DFT results

Experiment gives HgGa2S4 (defect chalcopyrite, I-4) a bulk modulus of 48.1 GPa (powder, high-pressure experiment).
Task: estimate the SevenNet-l3i5 (machine-learned potential) result for HgGa₂S₄ in Ama2, No. 40.
Answer: bulk modulus K 36 GPa

Task: estimate the PBEsol result for Ca5Cl2Br8 in P4/n (on the lattice of Sr5Cl2Br8).
Answer: bulk modulus K 16 GPa

Q: What does PET-OMat-S (machine-learned potential) give for Ba₂La₂CuO₆ in I4/mmm, No. 139?
A: The bulk modulus K is 80 GPa.

Q: What does PET-OMAD-S (machine-learned potential) give for BAl₅P₆ in Cm, No. 8?
A: The bulk modulus K is 89 GPa.

Task: estimate the rigid-ion Morse (force field) result for MgZr₂O₅ in Cmcm, No. 63.
Answer: bulk modulus K 162 GPa

When NiSi (P213) is measured, the bulk modulus is 161 GPa (powder, diamond anvil cell XRD at room temperature).
Task: estimate the MACE-MPA-0 (machine-learned potential) result for B20 NiSi in P2₁3, No. 198.
Answer: bulk modulus K 188 GPa

Q: What does r2SCAN give for GeSi3 in P2/m?
A: The bulk modulus K is 91 GPa.

Q: What does PBEsol give for ordered Zr₀.₅Hf₀.₅N in P4/mmm, No. 123?
A: The bulk modulus K is 281 GPa.

Task: estimate the PET-MAD-S 1.6 (machine-learned potential) result for Y₃PbC in Pm3̄m, No. 221.
Answer: bulk modulus K 81 GPa

Task: estimate the WC result for Al₃P₂As in I4̄m2, No. 119.
Answer: bulk modulus K 82 GPa

As measured, InAs (zincblende, F-43m) has a bulk modulus of 60 GPa.
Q: What does PET-OMat-S+D3(BJ) (machine-learned potential) give for 2H-InAs?
A: The bulk modulus K is 53 GPa.

Task: estimate the PBE result for Sr₂TiPbO₆ in P4/mmm, No. 123.
Answer: bulk modulus K 133 GPa

Q: What does LDA give for ZnGeAs₂ in P4̄m2, No. 115?
A: The bulk modulus K is 72 GPa.

Task: estimate the MACE-MPA-0 (machine-learned potential) result for ordered Hf₀.₆Zr₀.₄N in R3̄m, No. 166.
Answer: bulk modulus K 264 GPa

As measured, ZrC (Fm-3m) has a bulk modulus of 220 GPa (single crystal, 298 K).
Q: What does MACE-MPA-0 (machine-learned potential) give for B1 ZrC?
A: The bulk modulus K is 277 GPa.

Q: What does PBEsol give for ordered Ga₀.₅Al₀.₅As in R3m, No. 160 (keeping the GaAlP₂ lattice)?
A: The bulk modulus K is 109 GPa.

Task: estimate the MACE-MPA-0 (machine-learned potential) result for Pd6GeSi2 in P-62m.
Answer: bulk modulus K 166 GPa

Task: estimate the PET-OMAD-S (machine-learned potential) result for Ga₂Al₂NP₃ in Pm, No. 6.
Answer: bulk modulus K 92 GPa

Q: What does PET-OMAD-S (machine-learned potential) give for Y₅Bi₃ in P6₃/mcm, No. 193?
A: The bulk modulus K is 59 GPa.

Task: estimate the PBEsol result for LiPtCd2 in Fm-3m (on the lattice of LiPtIn2).
Answer: bulk modulus K 85 GPa

Q: What does PET-OMat-S (machine-learned potential) give for Co₂AlNi in Pmmm, No. 47?
A: The bulk modulus K is 169 GPa.

Q: What does PET-OMat-S (machine-learned potential) give for IrPt₃Ge₄ in Pm, No. 6?
A: The bulk modulus K is 145 GPa.

Task: estimate the MACE-MPA-0 (machine-learned potential) result for CuPdCo4Pt2 in P2/m.
Answer: bulk modulus K 198 GPa

Task: estimate the SevenNet-0 (machine-learned potential) result for Li₃Cu in Pm3̄m, No. 221.
Answer: bulk modulus K 30 GPa